{"formula": "Ca2FeCrO5", "sg": "Pnma", "xc": "r²SCAN+U", "volume [Å³ per atom]": 12}
{"formula": "YTaGe", "sg": "P4/nmm", "xc": "DFT-PBEsol", "volume [Å³ per atom]": 21}
{"formula": "La2Pd4Cu3", "sg": "Cmce", "xc": "DFT-r2SCAN", "volume [Å³ per atom]": 18}
{"formula": "Ti5ON4", "sg": "Immm", "xc": "DFT-r2SCAN", "volume [Å³ per atom]": 10}
{"formula": "Y6CdSi2", "sg": "Immm", "xc": "DFT-r2SCAN", "volume [Å³ per atom]": 27}
{"formula": "Sr3Sn2O7", "sg": "Cmcm", "xc": "DFT-r2SCAN", "volume [Å³ per atom]": 14, "expt.": "volume = 14.12 Å³/atom (diffraction)"}
{"formula": "CdSnI4", "sg": "R-3m", "xc": "HSE06+D3", "volume [Å³ per atom]": 36}
{"formula": "LaYAl4", "sg": "F-43m", "xc": "DFT-r2SCAN", "volume [Å³ per atom]": 21}